As measured, unstrained BaS (Fm-3m) has a volume of 32.58 Å³/atom (diffraction). Within revTPSS, NaCl-type BaS (-2.4% (110) biaxial strain) is found to have a V/N of 32 Å^3/atom.
BAl2P2As [I-4m2] was studied in PET-OMAD-S (machine-learned potential), where its G_VRH equals 48.38 GPa, its VRH Young's modulus equals 124.2 GPa, its elastic tensor component C11 equals 156.8 GPa, its elastic tensor component C12 equals 48.42 GPa, its elastic tensor component C13 equals 70.73 GPa and its elastic tensor component C33 equals 173.0 GPa.
Within PBEsol, NaLi3Br4 [Pm-3m] (remark: doubtful) is found to have a hole eff. mass (directional harmonic avg.) of 0.866 m0.
Mg2TiSiO6 [R3] was studied in PBEsol (remark: doubtful), where its CBM effective mass equals 2.10 m0.
B2NP [P-4m2] was studied in PBEsol on HSE06 bands+SOC, where its orientation-averaged electron mobility at 300 K equals 420.9 cm2/V·s, its electron mobility perpendicular to the c axis at 300 K equals 596.2 cm2/V·s, its μe along c at 300 K equals 70.15 cm2/V·s, its mean μe in the strained plane at 300 K equals 596.2 cm2/V·s, its electron mobility μ⊥ (perpendicular to the strained plane, T = 300 K) equals 70.15 cm2/V·s and its Tr(μh)/3 at T = 300 K equals 238.8 cm2/V·s.
TaRuRhAl [P4mm] was studied in PBEsol, where its formation energy from the elements equals -0.7 eV/atom.
Experiment gives Si (diamond, Fd-3m) at ambient pressure a smallest direct gap of 3.3 eV (300 K). Within PBE0@PBE, Si (pressure: 6 GPa) is found to have a calculated smallest direct gap of 3.941 eV.
HfSiC2 [P-4m2] (+2% equibiaxial strain in (001), other strain components zero) was studied in r2SCAN, where its nearest-neighbor distance averaged over all atoms equals 2.025 Å, its smallest first-neighbour distance of silicon equals 1.981 Å and its longest Si–neighbour distance in the first coordination sphere equals 1.981 Å.
Experimentally, unstrained ZnO (zinc blende, F-43m) has a band gap of 3.27 eV. ZnO [F-43m] (+3% biaxial strain in the (111) plane, other dimensions held) was studied in GW (G0W0@PBE), where its calculated smallest direct gap equals 1.566 eV.
Within PBEsol, cubic Na2S (-2% (001) biaxial strain) is found to have an isotropic aggregate VP of 5.494 km/s, a S-wave velocity of the polycrystalline material of 3.120 km/s and an elastic-constant Debye temperature TD of 367.3 K.
AgCu2In [P-6m2] was studied in PET-OMat-S (machine-learned potential), where its V/N equals 18 Å^3/atom.
Li3Al2 [R-3m] (at the lattice parameters of Li3In2) was studied in r2SCAN, where its phonon-induced electrical resistivity parallel to the basal plane at 300 K equals 19.62 μΩ·cm, its e-ph resistivity at 300 K (I ∥ c) equals 22.69 μΩ·cm, its electron-phonon coupling constant λ equals 0.397 and its 300 K electron mean free path equals 10.13 nm.
Within PBEsol, TaWC [P3m1] is found to have an elastic tensor component C13 of 195.1 GPa, an elastic tensor component C33 of 549.2 GPa, an elastic tensor component C44 of 165.3 GPa, a ħω_p (directional average) of 5.761 eV, an ab-plane unscreened plasma frequency of 5.534 eV and an intraband plasma energy for polarisation parallel to the c axis of 6.191 eV.
half-Heusler HfPtGe (+2.4% [001] uniaxial strain) was studied in PBEsol, where its isotropic aggregate VP equals 4.367 km/s, its S-wave velocity of the polycrystalline material equals 2.241 km/s and its elastic-constant Debye temperature TD equals 279.3 K.
Within PBEsol, SnGeSi4 [I-4m2] (+1.5% (001) biaxial strain) is found to have an energy difference ΔE with respect to the unstrained lattice of 4.119 meV per atom and an average in-plane stress (tensile positive) of 1.956 GPa.
delafossite CuAlO2 [R-3m] was studied in LDA, where its G_VRH equals 86.93 GPa, its VRH Young's modulus equals 227.6 GPa, its elastic tensor component C11 equals 321.2 GPa, its elastic tensor component C12 equals 85.16 GPa and its elastic tensor component C13 equals 108.2 GPa.
Within r2SCAN, InBNAs [R3m] is found to have a calculated E_gap of 0.0 eV.
In the lab, unstrained PbS (rocksalt, Fm-3m) shows a smallest direct gap of 0.41 eV (300 K). galena (PbS) (+2.4% (001) biaxial strain) was studied in GW (G0W0@PBE), where its calculated smallest direct gap equals 0.878 eV.
HfPtSi [F-43m] (-0.75% (111) biaxial strain) was studied in PBE0@PBE, where its calculated E_gap equals 2.2 eV.
Measurements on LiF (Fm-3m) at ambient pressure find a volume of 8.17 Å³/atom (diffraction). Within PBEsol, LiF (pressure: 3 GPa) is found to have a V/N of 8 Å^3/atom.
ScYAlN3 [P3m1] was studied in PBEsol, where its incompressibility equals 203 GPa.
perovskite KZnF3 [Pm-3m] was studied in HSE06@PBE, where its calculated E_gap equals 6.3 eV.
Within PBEsol, IrRhAl2 [P4/mmm] (1 + 1 superlattice) is found to have an incompressibility of 229 GPa.
Within PBEsol, Ti4CN3 [Pm-3m] is found to have an a-axis lattice constant of 4.224 Å, a volumetric mass density of 5.409 g/cm3 and a nearest-neighbor distance averaged over all atoms of 2.112 Å.